DFT results

Q: What does LDA give for ordered Sc₀.₅In₀.₅N (P3m1) (ε_[11̄00] = -1.5%, uniaxial)?
A: The mean atomic volume is 14.5 Å3/atom.

Task: estimate the BEEF-vdW result for WMo₂N₆ (C222).
Answer: mean atomic volume 21.0 Å3/atom

Q: What does r2SCAN give for HgZnAg₈Ca₂ (P6̄m2)?
A: The mean atomic volume is 20.8 Å3/atom.

Task: estimate the PBEsol result for MnCaF₆ (R3̄) ((0001) biaxial strain, ε = +1%).
Answer: mean atomic volume 14.9 Å3/atom

Q: What does r2SCAN give for InGa4P2Bi3 (I-4m2)?
A: The mean atomic volume is 28.1 Å3/atom.

Task: estimate the HSE06 result for Rb₄HCl₂Br (P2/m) (ε_[100] = -0.5%, uniaxial).
Answer: mean atomic volume 36.7 Å3/atom

Q: What does MACE-MPA-0+D3(BJ) (machine-learned potential) give for ordered SnS₁.₅Se₀.₅ (P3̄m1)?
A: The mean atomic volume is 22.9 Å3/atom.

Task: estimate the AM05 result for ordered Sr₀.₅Ca₀.₅O (R3̄m).
Answer: mean atomic volume 15.4 Å3/atom

Task: estimate the r2SCAN+SOC result for In₂Te (Cmcm).
Answer: mean atomic volume 30.7 Å3/atom

Q: What does HISS give for PdPtSi₄ (P4/mmm) (pressure: 10 GPa)?
A: The mean atomic volume is 14.8 Å3/atom.

Q: What does r2SCAN give for ordered Hg₀.₈Cd₀.₂S (R3m)?
A: The mean atomic volume is 25.9 Å3/atom.

Task: estimate the LAK result for Mn₂N (dimanganese nitride) (P6₃/mmc) (pressure: 2 GPa).
Answer: mean atomic volume 8.9 Å3/atom

Task: estimate the r2SCAN result for Ba2LiAuAs2 (P-6m2) (+2% biaxial strain in the (10-10) plane).
Answer: mean atomic volume 28.2 Å3/atom

Experiment gives TlCl (Pm-3m) a volume of 29.68 Å³/atom (diffraction).
Task: estimate the optPBE-vdW result for TlCl (thallium chloride) (Cmcm).
Answer: mean atomic volume 32.1 Å3/atom

Task: estimate the mBEEF result for ZnCdGeS₄ (I4̄).
Answer: mean atomic volume 23.3 Å3/atom

Experiment gives unstrained MgTe (P63mc) a volume of 32.42 Å³/atom (diffraction).
Task: estimate the rev-vdW-DF2 result for MgTe (magnesium telluride) (R3̄m) ((0001) biaxial strain, ε = +1%).
Answer: mean atomic volume 33.7 Å3/atom

Q: What does rev-vdW-DF2 give for PtSn₂S₄Se₂ (C2/m)?
A: The mean atomic volume is 23.0 Å3/atom.

Q: What does LDA give for W2IrCu (I4/mmm)?
A: The mean atomic volume is 14.0 Å3/atom.

Q: What does HSE06 give for CdGeBi₂ (I4̄2d)?
A: The mean atomic volume is 34.8 Å3/atom.

Task: estimate the HSE06 result for IrBaSiO₆ (P312) (ε_[112̄0] = +1%, uniaxial).
Answer: mean atomic volume 13.8 Å3/atom

Q: What does MACE-MPA-0 (machine-learned potential) give for Pd₂Te (P6₃/mmc)?
A: The mean atomic volume is 19.8 Å3/atom.

When GaSe (P63/mmc) is measured, the volume is 24.24 Å³/atom (diffraction).
Q: What does OFR2 give for GaSe (gallium selenide) (Fm3̄m)?
A: The mean atomic volume is 20.0 Å3/atom.

Q: What does r2SCAN give for FeTi₂Hf (Immm)?
A: The mean atomic volume is 16.1 Å3/atom.

Task: estimate the r2SCAN result for AuCs₂Cl (P4/mmm).
Answer: mean atomic volume 37.4 Å3/atom